DFT results

As measured, Pb2MgTeO6 (Fm-3m) has a volume of 12.79 Å³/atom (diffraction).
Task: estimate the DFT-HSE06 result for Pb2MgTeO6 [Fm-3m].
Answer: atomic volume 12.7 Å3/atom

Q: What does AMSET (r2SCAN's bands fitted to HSE06's, with spin-orbit coupling) give for Hf3N4 (hafnium(IV) nitride) [Fd-3m, No. 227] (temperature: 300, bands: hse06, carriers: electrons, doping: 19)?
A: The fraction of electron scattering due to polar phonons in the pure crystal at 300 K is 98 %, the electron POP scattering rate at 300 K (undoped crystal) is 20.4 per ps, the n-type electrical conductivity from AMSET at a carrier density of 10¹⁹ cm⁻³ and T = 300 K is 489 S/cm and the AMSET thermopower at n = 10¹⁹ cm⁻³ and T = 300 K is -171 μV/K.

Q: What does DFT-PBEsol give for Sc2InH2 [I4/mmm, No. 139]?
A: The ρ(300 K) is 20.6 μΩ cm.

Task: estimate the DFT-HSE06 result for Rb2Pd3Se4 [Fmmm, No. 69].
Answer: computed minimum direct energy gap 1.82 eV

Task: estimate the r2SCAN+rVV10 result for a (001)-oriented surface of K2UO4 (potassium uranate) [I4/mmm, No. 139].
Answer: semilocal ionization energy 4.28 eV and EA (semi-local DFT) 2.04 eV

Q: What does phonons alone in r2SCAN, at 300 K give for Cu3TiTe4 [P-43m, No. 215]?
A: The r2SCAN electron mean free path at 300 K is 2.2 nm.

Q: What does r2SCAN+rVV10 give for RbP (rubidium monophosphide) [P2_12_12_1, No. 19]?
A: The calculated density is 3.19 g/cc, the energy above the convex hull of competing phases is 1 meV/atom and the cohesive energy of the solid is 2.72 eV/atom.

Task: estimate the DFT-HSE06 result for KCuI2 [I4/mcm, No. 140].
Answer: computed minimum direct energy gap 3.76 eV